{"compound": "RuIr3Si8", "space_group": "Cmmm", "method": "DFT-PBEsol", "density ρ [g/cm3]": 8.236, "mean nearest-neighbor separation [angstrom]": 2.442, "lattice parameter a [angstrom]": 8.007, "unit-cell parameter b [angstrom]": 11.36, "c-axis lattice parameter [angstrom]": 4.001, "average distance from Ir to its 8 nearest neighbors [angstrom]": 2.460}
{"compound": "MnTe (manganese telluride)", "space_group": "P-3m1", "method": "DFT (r2SCAN)", "DOS within ~0.4 eV of EF [states/eV per atom]": 0.084, "maximum spin magnetic moment on a single atom [μB]": 4.168, "experiment": "MnTe (P63/mmc): ordered moment = 4.35 μB (single crystal, for Mn, single-crystal neutron diffraction at 90 K)"}
{"compound": "ThCr2Si2-type BaRh2As2", "method": "DFT (r2SCAN)", "mean atomic volume [A^3/atom]": 21}
{"compound": "(110)-oriented L10 CuNi surface", "system": "film thickness 12.2 Å", "method": "DFT (r2SCAN)", "remark": "doubtful", "DOS within ~0.2 eV of EF [states/eV per atom]": 1.149}
{"compound": "ThFe2", "space_group": "Fd-3m", "system": "Hf substituting for Th, 25% Hf", "method": "rSCAN", "DOS within ~0.4 eV of EF [states/eV per atom]": 1.068, "spin polarisation near the Fermi level [%]": -27.54, "total magnetization of the cell [μB]": 14.73, "maximum spin magnetic moment on a single atom [μB]": 2.403}
{"compound": "(001)-oriented bcc mercury surface", "system": "film thickness 7.6 Å", "method": "r2SCAN+D3(BJ)", "VBM depth below vacuum [eV]": 5.4}
{"compound": "KInS2", "space_group": "R-3m", "method": "PBE0@PBE", "calculated VBM–CBM gap [eV]": 3.5}
{"compound": "NaInO2 (sodium indate)", "space_group": "R-3m", "system": "Pb_Na center, doped with 25% lead", "method": "DFT-PBEsol", "lattice parameter a [angstrom]": 3.310, "c-axis lattice parameter [angstrom]": 17.01, "mean dopant–neighbour distance over the 6 closest atoms [angstrom]": 2.549, "relative change in volume per atom [%]": 8.358}
{"compound": "ordered Sn0.375Si0.125Ge0.5", "space_group": "P-43m", "method": "PET-OMat-S (machine-learned potential)", "energy relative to the composition-weighted average of SiGe and SnGe in their F-43m forms [meV/atom]": 31.17}
{"compound": "(010)-oriented HfVO4 surface", "space_group": "Cmmm", "system": "film thickness 9.9 Å", "method": "DFT-PBEsol", "calculated VBM–CBM gap [eV]": 0.0}
{"compound": "ordered NbWS2.5Se1.5", "space_group": "P3m1", "system": "neutral Nb_W center (next to 3 S and 3 Se), 48 atoms per supercell", "method": "PBE+D3(BJ)", "remark": "doubtful", "DOS within ~0.4 eV of EF [states/eV per atom]": 0.443}
{"compound": "LaZnPO", "space_group": "P4/nmm", "system": "neutral Zn vacancy, under -2.4% of biaxial strain in the (001) plane (on the ordered crystal's own axes), 32-atom cell, from the pure elements", "method": "DFT-PBE", "remark": "doubtful", "energy of formation [eV]": 1.6}